{"formula": "TaNb6Ga", "sg": "Pm-3", "xc": "r2SCAN", "bulk modulus [GPa]": 177}
{"formula": "CaB6", "sg": "Pm-3m", "xc": "r2SCAN", "bulk modulus [GPa]": 155, "measured": "bulk modulus = 170 GPa (powder, synchrotron XRD in a diamond anvil cell at room temperature)"}
{"formula": "Ce2MgNi2", "sg": "P4/mbm", "xc": "r2SCAN+rVV10", "bulk modulus [GPa]": 71}
{"formula": "Nb3N2", "sg": "C2/m", "xc": "r2SCAN", "bulk modulus [GPa]": 274}
{"formula": "CuMg2GaS4", "sg": "Pmn21", "xc": "r2SCAN", "bulk modulus [GPa]": 69}
{"formula": "ordered CuGa0.5Al0.5SeS", "sg": "C2", "xc": "r2SCAN+rVV10", "bulk modulus [GPa]": 82}
{"formula": "Ca3C3Cl2", "sg": "Cmcm", "xc": "r2SCAN", "bulk modulus [GPa]": 62}
{"formula": "Th3AsN3", "sg": "R-3", "xc": "r2SCAN+rVV10", "bulk modulus [GPa]": 108}
{"formula": "SrRhAs", "sg": "P213", "xc": "r2SCAN", "bulk modulus [GPa]": 83}
{"formula": "LaNi2Cu2Al", "sg": "Cmmm", "xc": "r2SCAN", "bulk modulus [GPa]": 117}
{"formula": "LiAgO", "sg": "I4/mmm", "xc": "r2SCAN+rVV10", "bulk modulus [GPa]": 77}
{"formula": "ScTaC", "sg": "P-3m1", "xc": "r2SCAN+rVV10", "bulk modulus [GPa]": 150}